When neutral interstitial oxygen (Oᵢ) in trigonal LiBaInCl₆ [P312] (27-atom supercell, elemental reference states) is calculated with HSE06 hybrid DFT, the defect formation energy is 0.9 eV.
We ran WC on the (101) surface of Ta2Al [I4/mcm] (13.9 Å film) (remark: doubtful: it includes the strain energy of another functional's geometry) and found that its surface energy σ is 2.6 J/m2.
We ran r2SCAN+D3(BJ)-ATM on the (100) surface of V7Mo2 [C2/m] (17.9 Å film) (remark: doubtful: it includes the strain energy of another functional's geometry) and found that its surface energy σ is 3.3 J/m2.
We ran HSE06 hybrid DFT on rhombohedral K₃WO₃F₃ [R3] and found that its calculated max. energy gap near EF is 6.194 eV and its calculated highest occupied to lowest unoccupied eigenvalue gap is 6.194 eV. In experiments on K3WO3F3 (phase not stated), the band gap is 4.3 eV (single crystal, inter-band transition energy).
We ran DFT-LDA on a (110)-oriented surface of cubic VRhSb [F-43m] (t_film = 10.6 Å) (remark: doubtful: it includes the strain energy of another functional's geometry) and found that its surface energy σ is 1.6 J/m2.
When a (11-20)-oriented surface of hexagonal LiBC [P6₃/mmc] (t_film = 8.2 Å) is calculated with vdW-DF-cx, the IP is 4.6 eV.
We ran HISS on a 2D form of ilmenite-type SnTiO₃ [R-3] (number of layers: 2) and found that its calculated band gap is 2.5 eV. Experiment gives bulk SnTiO3 (R-3) a band gap of 1.82 eV (powder, diffuse reflectance).
We ran GGA-PBEsol on a neutral vacancy on the niobium sublattice (V_Nb) (site 2 of 3) in monoclinic Hf₅Nb₃CN₇ [Pm] (32-atom supercell, elemental reference states) and found that its defect formation energy is 2.4 eV.
When a neutral vacancy on the zinc sublattice (V_Zn) (site 3 of 3) in tetragonal Sr₂Zn₄AlGe₃ [P-4m2] (30-atom supercell, elemental reference states) is calculated with PET-MAD-S 1.6 (machine-learned potential), the defect formation energy is 0.9 eV.
We ran AK13 on a chromium-for-silicon substitution (Cr_Si) in orthorhombic Ba₂SiO₄ [Pnma] (sublattice concentration 1/4) (remark: doubtful) and found that its calculated max. energy gap near EF is 2.088 eV.
When the (10-10) surface of Ca2Pd6As3 [P-62m] (12.6 Å film) is calculated with r2SCAN+SOC (remark: doubtful: it includes the strain energy of another functional's geometry), the surface energy σ is 0.9 J/m2.
We ran PET-MAD-S 1.6 (machine-learned potential) on a neutral Ag-on-La antisite in La2AgBi [P4/mmm] (32-atom cell, from the pure elements) and found that its defect formation energy is 1.2 eV.